Within PBE, BaCr$_2$As$_2$ in No. 139 is found to have a density of states within about 0.2 eV of the Fermi energy of 0.715 states/eV per atom and a largest on-site spin moment of 2.529 Bohr magnetons. Experimentally, it has an ordered moment of 1.88 μB (ThCr2Si2 type tetragonal, for Cr, 2 K, powder neutron diffraction). MnCoNi in No. 107 was studied in MACE-MPA-0 (machine-learned potential), where its average volume per atom equals 11.2 Å^3/atom. Within PBEsol, PbCdS2 in P3m1 is found to have an enthalpy of formation of -0.45 eV atom⁻¹. Within PBE+D3(BJ), ScSbSe$_2$Te in No. 160 is found to have an incompressibility of 43 GPa. Within HSE06+D3(BJ), InBSb$_2$ in No. 146 is found to have a computed VBM–CBM gap of 0.00 eV. TiSi$_3$O$_8$ in No. 166 (ε$_{biax}$ = -2.25% in the (11$\bar{2}$0) plane) was studied in LDA, where its harmonic mean of the directional hole effective masses equals 1.454 mₑ. Within HSE06@PBE, an ultrathin sheet of ordered Hf$_{0.5}$Zr$_{0.5}$S$_2$ (uniaxial ε = +1.2% along the shortest lattice translation) is found to have a computed VBM–CBM gap of 2.20 eV. K$_5$MnO$_4$ in No. 31 was studied in PBE+U, where its magnetization M equals 0.40 μB per atom. Ga$_2$GeSiO$_7$ in No. 8 was studied in LDA, where its m$_e$* equals 0.32 mₑ. Within PBE, geikielite (MgTiO3) in R-3 (remark: without LO-TO splitting) is found to have a highest-frequency Γ mode without LO–TO splitting of 689 1/cm. As measured, MgTiO3 (R-3) has a highest zone-centre phonon of 714 cm⁻¹ (powder, 293 K, Raman spectroscopy). c-BN was studied in PET-MAD-S 1.6 (machine-learned potential), where its average volume per atom equals 5.9 Å^3/atom. Experiment gives BN (F-43m) a volume of 5.91 Å³/atom (diffraction). Within PET-OMAD-S (machine-learned potential), Y$_3$AlO$_6$ in No. 8 (ε$_{biax}$ = -1.2% in the (001) plane) is found to have an average volume per atom of 13.6 Å^3/atom. AgInSn in No. 8 (ε$_{biax}$ = -2% in the (010) plane) was studied in RPBE (remark: doubtful), where its Fermi-surface average of v$_F$ equals 10.40 10⁵ m/s. Within LDA, an ultrathin sheet of ordered ZrS$_{1.25}$Se$_{0.75}$ (biaxially strained in plane by +3.2%) (remark: doubtful) is found to have a m$_e$* of 0.53 mₑ. CdZnSn2O6 in R3 (on the lattice of CdZnGe2O6) was studied in PBE, where its m$_e$* equals 0.20 mₑ. Within rev-vdW-DF2, MgFeO3 in R-3 is found to have a computed VBM–CBM gap of 0.00 eV. Al4PAs3 in Cm (-1.5% biaxial strain in the (001) plane) was studied in PBEsol, where its cell length a equals 14.53 Å, its lattice constant b equals 3.912 Å, its lattice parameter c equals 6.910 Å, its calculated density equals 3.450 g cm⁻³, its nearest-neighbor distance averaged over all atoms equals 2.403 Å and its minimum first-shell coordination distance d$_{min}$ of As equals 2.422 Å. Within HSE06@PBE, BaCdAs$_2$O$_7$ in No. 2 (biaxially strained by +3% in the (001) plane, cell otherwise fixed) is found to have a computed VBM–CBM gap of 4.26 eV. Within PBEsol, AlSi$_3$ in No. 187 is found to have a density of states within about 0.2 eV of the Fermi energy of 0.378 states/eV per atom. InCuGa2O4 in P-6m2 was studied in PBEsol, where its enthalpy of formation equals -1.45 eV atom⁻¹. NaInF$_4$ in No. 166 was studied in PET-MAD-S 1.6 (machine-learned potential), where its lowest q = 0 optical phonon frequency ν$_{opt}$ (minus sign if imaginary) equals 117.1 1/cm. BaBr$_2$ in No. 225 (constrained to the BaCl$_2$ lattice) was studied in PET-MAD-S 1.6 (machine-learned potential), where its G$_{Hill}$ equals 11.43 GPa, its Young's modulus E in the Hill approximation equals 31.92 GPa, its elastic stiffness coefficient c$_{11}$ equals 75.08 GPa, its elastic stiffness coefficient c$_{12}$ equals 39.34 GPa, its elastic stiffness coefficient c$_{44}$ equals 8.41 GPa and its VRH Poisson's ratio equals 0.396. Within PBEsol, ordered Sn$_{0.5}$Ge$_{0.5}$ in No. 119 is found to have an enthalpy of formation of 0.10 eV atom⁻¹. Within PBEsol, wurtzite MgSe in No. 186 is found to have an average volume per atom of 26.1 Å^3/atom. LiNO3 in No. 160 was studied in r2SCAN+D3(BJ), where its enthalpy of formation equals -0.95 eV atom⁻¹. As measured, LiNO3 (R-3c) has a formation enthalpy of -112 kcal/mol, or -0.971 eV/atom (298 K). ordered Ga$_{0.5}$Al$_{0.5}$N in No. 156 was studied in SevenNet-0 (machine-learned potential), where its average volume per atom equals 11.2 Å^3/atom. Within PET-OMat-S (machine-learned potential), GaB4N4P in R3m is found to have an elastic stiffness coefficient c$_{44}$ of 184.5 GPa. Within rigid-ion Morse (force field), rutile SnO$_2$ (biaxially strained by +3% in the (001) plane, cell otherwise fixed) (remark: without LO-TO splitting) is found to have a highest-frequency Γ mode without LO–TO splitting of 775 1/cm. Experimentally, unstrained SnO2 (rutile, P42/mnm) has a highest zone-centre phonon of 776 cm⁻¹ (single crystal, B2g, Raman). GeSi3 in P3 was studied in PBEsol, where its computed lowest direct bandgap equals 0.590 eV. Li$_2$FeNiO$_4$ in No. 119 (ε$_{biax}$ = -1.6% in the (110) plane) was studied in PBEsol, where its magnetization M equals 0.41 μB per atom. Within MACE-MPA-0 (machine-learned potential), Zn2InAlO5 in P63/mmc (-1% biaxial strain in the (0001) plane) is found to have an average volume per atom of 11.7 Å^3/atom. Within MACE-MPA-0 (machine-learned potential), TiIr2NbO8 in Cmmm (remark: without LO-TO splitting) is found to have a highest-frequency Γ mode without LO–TO splitting of 682 1/cm.